compound	space group	case	theory	remark	result
PdSeO₃	P2₁/m	-	r²SCAN, averaged at 300 K, over all directions	-	average effective mass of holes 2.28 m_e
BaLa2MgO5	I4/mcm	-	r²SCAN+rVV10	-	formation energy per atom -3.37 eV per atom
LiSmSe₂	I4₁/amd	-	r²SCAN+rVV10	4f moments left out	net magnetic moment μ 0.00 μ_B/atom
EuMoO4	I41/a	-	r2SCAN	-	maximum atomic magnetic moment μ_max 6.57 μ_B; magnetisation μ0M 0.98 T; ferromagnetic stabilization energy relative to the lowest competing magnetic order 13 meV per magnetic atom
Bi₅Se₅S₂	C2/m	-	r²SCAN+rVV10	-	formation energy per atom -0.37 eV per atom
La₇LuNb₂₄O₇₂	Cm	-	r2SCAN	-	ρ 5.16 g/cc; energy relative to competing phases 34 meV atom⁻¹; atomization energy per atom 6.86 eV per atom
Li₆UPd₁₂	R-3	-	r2SCAN	-	formation energy per atom -0.41 eV per atom
Ta₂CrB₂	P4/mbm	-	r2SCAN	-	minimum over directions of the r2SCAN phonon-limited resistivity ρ at 300 K 30.06 uOhm cm; ratio of the largest to the smallest principal resistivity calculated with r2SCAN 1.27; r2SCAN electron-phonon resistivity at 77 K in the Ziman approximation 3.21 uOhm cm; phonon-limited temperature coefficient of resistivity α (r2SCAN, 300 K) 0.433 % per K; r2SCAN Drude scattering time τ at 300 K 23.5 fs; unscreened plasma frequency ωp from the r²SCAN functional 2.44 eV
AlAsO₄	P3₁21	-	r²SCAN+rVV10	-	shear modulus G 27 GPa; Young's modulus 65 GPa
CaH2P2O7	C2/c	-	HSE06	-	computed VBM–CBM gap 7.70 eV
Sr₃CdO₄	Pm-3m	-	r2SCAN	-	mean atomic volume 16.1 Å³/atom
Tl₂Ti₃Sn(PO₄)₆	R3	-	HSE06	-	formation energy per atom -2.44 eV per atom
Cu₃TeS₃Cl	R3m	-	r2SCAN	-	formation energy per atom -0.31 eV per atom
Sc₂Rh₃Ga	P-3m1	-	r2SCAN	-	shear modulus G 76 GPa; Young's modulus 197 GPa
Ba3Sn2O7	I4/mmm	(001) surface	r2SCAN	-	ionization energy 3.89 eV
Sr₃Ge₂B₆O₁₆	P-1	-	an estimate of Ce³⁺'s light (r²SCAN+U ΔSCF and a learned potential's force constants)	-	estimated Stokes shift of the Ce³⁺ emission 0.40 eV; est. emission FWHM per band (Ce³⁺ doublet, 300 K) 261 meV